Computed values

We ran DFT (LDA) on AlScYAg in F4̄3m (remark: without LO-TO splitting) and found that its highest optical phonon frequency at Γ is 254 cm^-1.
We ran DFT-r2SCAN on CaGeO₃ in R3̄ (remark: without LO-TO splitting) and found that its highest optical phonon frequency at Γ is 708 cm^-1.
We ran DFT-r2SCAN on RhHgTlI₆ in P312 (remark: without LO-TO splitting) and found that its highest optical phonon frequency at Γ is 193 cm^-1.
When Bi₃AsO₄F₄ in P1 is calculated with HSE06+D3(BJ) (remark: without LO-TO splitting), the highest optical phonon frequency at Γ is 763 cm^-1.
We ran DFT-PBEsol on AuPdTi₂La in I4mm (fixed LaTi₂PdRh cell) (remark: without LO-TO splitting) and found that its highest optical phonon frequency at Γ is 274 cm^-1.
When Sn₄PbTe₅ in R3̄m is calculated with DFT-PBEsol (remark: without LO-TO splitting), the highest optical phonon frequency at Γ is 134 cm^-1.
In experiments on NiSi (Pnma), the highest zone-centre phonon is 398 cm⁻¹ (film, Raman scattering at room temperature). We ran PET-MAD-S 1.6 (machine-learned potential) on B20 NiSi in P213 (-2.4% uniaxial strain along [001]) (remark: without LO-TO splitting) and found that its highest optical phonon frequency at Γ is 388 cm^-1.
When MgHfAu2 in Fm-3m is calculated with DFT-HSE06 (remark: without LO-TO splitting), the highest optical phonon frequency at Γ is 238 cm^-1.
We ran PET-OMat-S+D3(BJ) (machine-learned potential) on GaAlSSe₂ in R3m (remark: without LO-TO splitting) and found that its highest optical phonon frequency at Γ is 405 cm^-1.
We ran DFT-r2SCAN on Sc₂B₃N₅ in I4̄m2 (P = 2 GPa) (remark: without LO-TO splitting) and found that its highest optical phonon frequency at Γ is 1055 cm^-1.
We ran PET-OMat-S+D3(BJ) (machine-learned potential) on C₆N₄ in P2₁/c (P = 2 GPa) (remark: without LO-TO splitting) and found that its highest optical phonon frequency at Γ is 2296 cm^-1.
When TiRu2NiAl2 in Cmmm (on the lattice of TiRu2RhAl2) is calculated with DFT-HSE06 (remark: without LO-TO splitting), the highest optical phonon frequency at Γ is 339 cm^-1.
We ran HISS on Ga₄PN₂Sb in Pm (remark: without LO-TO splitting) and found that its highest optical phonon frequency at Γ is 617 cm^-1.
When Al₃Ga₄InP₈ in R3m is calculated with DFT-r2SCAN (remark: without LO-TO splitting), the highest optical phonon frequency at Γ is 470 cm^-1.
When In2Al2PAs3 in R3m is calculated with PET-OMat-S+D3(BJ) (machine-learned potential) (remark: without LO-TO splitting), the highest optical phonon frequency at Γ is 368 cm^-1.
When Zn₆Nb₂Sc in P6/mmm is calculated with PET-OMat-S (machine-learned potential) (remark: without LO-TO splitting), the highest optical phonon frequency at Γ is 248 cm^-1.